First-principles data

Task: estimate the r²SCAN+rVV10 result for O6PbPt2 (P-31m).
Answer: average volume per atom 12.6 Å3/atom

Task: estimate the hybrid DFT (HSE06) result for CsCaAs (Pnma).
Answer: theoretical bandgap 2.32 eV

Q: What does DFT (r2SCAN) give for layered perovskite LaNb2O7Rb (Imma)?
A: The area-weighted mean surface energy from the Wulff construction is 0.50 J/m², the fraction of the Wulff shape covered by the predominant {hkl} family is 58 %, the flatness of the minimum-surface-energy crystal shape is 2.88, the elongation of the equilibrium crystal habit is 1.17, the sphericity Ψ of the equilibrium particle shape is 0.74 and the energy of formation of a 5 nm nanocrystal is -3.019 eV atom⁻¹.

Experiment gives NaAl(CO3)(OH)2 (Imma) a volume of 9.84 Å³/atom (diffraction).
Q: What does DFT (r2SCAN) give for NaAl(CO3)(OH)2 (dihydroxyaluminum sodium carbonate) (Imma)?
A: The average volume per atom is 9.7 Å3/atom.

Task: estimate the r²SCAN+rVV10 result for CdS7W2 (C2).
Answer: enthalpy of formation -0.42 eV atom⁻¹

Q: What does DFT (r2SCAN) give for BaIrBe2 (R-3m)?
A: The density is 7.49 g/cm3, the cohesive energy is 4.48 eV atom⁻¹ and the total DOS at the Fermi energy is 0.46 per eV per atom.

Q: What does DFT (r2SCAN) give for hydrogen in an interstitial position (H_i) in Al3Sr (Cmcm)?
A: The H–host binding energy for a single guest atom is 0.37 eV, the lattice volume expansion due to a single hydrogen interstitial is -0.4 Å³ and the net cell magnetic moment change ΔM for one added H atom is 0.00 μ_B.

Q: What does our DFT code (LDA) give for the Pt/P/3-layer GaP/Si(110) stack?
A: The electron barrier height is 0.815 eV, the decimal logarithm of the density of states at the middle of the band gap is 13.32 per eV and cm² and the work of separation W_sep is 2.05 J/m².

Task: estimate the DFT (r2SCAN) result for Al3InN4 (Pm).
Answer: enthalpy of formation -1.21 eV atom⁻¹

Q: What does hybrid DFT (HSE06) give for thortveitite-type cadmium pyrovanadate?
A: The theoretical bandgap is 3.96 eV.

Task: estimate the VASP (PBE, full mesh) result for 3 µm thick silicon (doping level 4E14/cm³) containing oxygen impurities.
Answer: first trap energy level (E_T − E_V) 0.900 eV, depth of the last level below the bottom of the conduction band 0.254 eV and log₁₀ of the current density under dark conditions -19.5 A/cm²

Q: What does DFT (r2SCAN) give for CuHoPb (P63mc) (remark: 4f moments left out)?
A: The net magnetization is 0.00 μB/atom.

Q: What does r²SCAN+rVV10 give for Rb2Zn3O4 (Ibam)?
A: The density is 5.20 g/cm3, the E_hull (compound itself excluded from the hull) is 15 meV/atom and the cohesive energy is 3.60 eV atom⁻¹.

Q: What does DFT (r2SCAN) give for Ge4Hf2Nb3 (Pnma)?
A: The enthalpy of formation is -0.69 eV atom⁻¹.

Task: estimate the DFT (r2SCAN) result for double perovskite Nd2O6TiZn.
Answer: enthalpy of formation -3.23 eV atom⁻¹

Task: estimate the r²SCAN+rVV10 result for B2O6PbSn (R-3).
Answer: hole effective mass in the heaviest direction 2.36 mₑ, energy separation between the highest and second-highest valence bands at the VBM k-point 1.06 eV, smallest vertical gap to the next band up among states near the conduction band edge 1.53 eV and smallest energy separation to the next band among states near the valence band maximum 0.70 eV

Q: What does DFT (r2SCAN) give for LaNi2Cu3 (P6/mmm)?
A: The net magnetization is 0.00 μB/atom.

Task: estimate the DFT (r2SCAN) result for CaNdNi2 (Pmma).
Answer: density 5.82 g/cm3, E_hull (compound itself excluded from the hull) 46 meV/atom and total DOS at the Fermi energy 0.81 per eV per atom

Task: estimate the r²SCAN+rVV10 result for AlCuPo2 (I-42d).
Answer: average volume per atom 30.1 Å3/atom

Q: What does r²SCAN+rVV10 give for Hg2AlTaO6 (R-3)?
A: The theoretical bandgap is 1.65 eV.

Task: estimate the r²SCAN+rVV10 result for MoO8V2 (Pmn21).
Answer: density 3.81 g/cm3, E_hull (compound itself excluded from the hull) 27 meV/atom and cohesive energy 5.84 eV atom⁻¹

Task: estimate the the study of a defect (r²SCAN+rVV10, against HSE06's band edges) result for hydrogen in an interstitial position (H_i) in cubic cesium silver antimony bromide.
Answer: E_form (mid-gap Fermi level, growth conditions favoring the defect) 1.78 eV and E_f(H_i⁺, E_F = E_VBM) 1.39 eV

Task: estimate the r²SCAN+rVV10 result for Ca3Pb2Bi2O12 (P1).
Answer: net magnetization 0.00 μB/atom

Q: What does DFT-PBE give for Zr3AlC2 MAX phase (P63/mmc)?
A: The enthalpy of formation is -0.76 eV atom⁻¹.